{"compound": "Li-Co-Cu compound LiCoCu2", "space_group": "P-6m2, hexagonal", "method": "r²SCAN", "mean atomic volume [Å³/atom]": 11.6}
{"compound": "KCaScS3", "space_group": "P21/m", "method": "r2SCAN+rVV10", "mean atomic volume [Å³/atom]": 23.0}
{"compound": "cesium gold telluride (Cs3AuTe)", "space_group": "R-3, rhombohedral", "method": "GGA-PBE", "computed bandgap energy [eV]": 1.54}
{"compound": "K-Pb compound K7Pb8", "space_group": "R-3m, rhombohedral", "method": "r²SCAN", "formation energy from the elements [eV per atom]": -0.31}
{"compound": "barium rhenium oxide (Ba2ReO4)", "space_group": "I4/mmm, tetragonal", "method": "r²SCAN", "largest atom-resolved magnetic moment [μ_B]": 1.23, "saturation magnetisation μ_0M_s [T]": 0.00, "magnetic energy difference ΔE = E_other − EFM (lowest-energy other order) [meV per magnetic atom]": -370}
{"compound": "LiYTe2", "space_group": "P-3m1", "method": "r²SCAN", "crystallographic density Dx [g/cm^3]": 5.03, "decomposition energy (negative if stable) [meV atom⁻¹]": -30, "E_coh [eV per atom]": 4.10}
{"compound": "CsK2BP2", "space_group": "I4/mmm, tetragonal", "method": "r2SCAN+rVV10", "magnetization M [μB/atom]": 0.00}
{"compound": "NaAlThO4", "space_group": "I4mm", "method": "r²SCAN", "formation energy from the elements [eV per atom]": -3.25}
{"compound": "BaAg2GeSe4", "space_group": "I222, orthorhombic", "method": "r²SCAN", "mean atomic volume [Å³/atom]": 27.1, "expt.": "volume = 26.44 Å³/atom (diffraction)"}
{"compound": "BeSiB2P4", "space_group": "I-4, tetragonal", "method": "GGA-PBE", "formation energy from the elements [eV per atom]": -0.34}
{"compound": "MgAl2H8 (magnesium aluminum hydride)", "space_group": "C2/m, monoclinic", "method": "vdW-DF-cx", "crystallographic density Dx [g/cm^3]": 1.40, "decomposition energy (negative if stable) [meV atom⁻¹]": 28, "expt.": "MgAl2H8 (P-3m1): density = 1.1 g/cm³"}
{"compound": "CsCaP3O9", "space_group": "Pnma, orthorhombic", "method": "r2SCAN+rVV10", "formation energy from the elements [eV per atom]": -2.67}
{"compound": "CaFe2S4", "space_group": "P4/nbm", "method": "r²SCAN", "magnetization M [μB/atom]": 0.00}
{"compound": "magnesium nickel iron oxide (Mg5Ni2Fe5O7)", "space_group": "P4/mmm, tetragonal", "method": "r²SCAN", "formation energy from the elements [eV per atom]": -1.81}
{"compound": "rubidium sodium oxide (RbNaO)", "space_group": "Cmcm, orthorhombic", "method": "HSE06", "computed bandgap energy [eV]": 2.46}
{"compound": "Cs-K-Pd compound CsKPd", "space_group": "P63/mmc, hexagonal", "method": "HSE06", "computed bandgap energy [eV]": 0.64}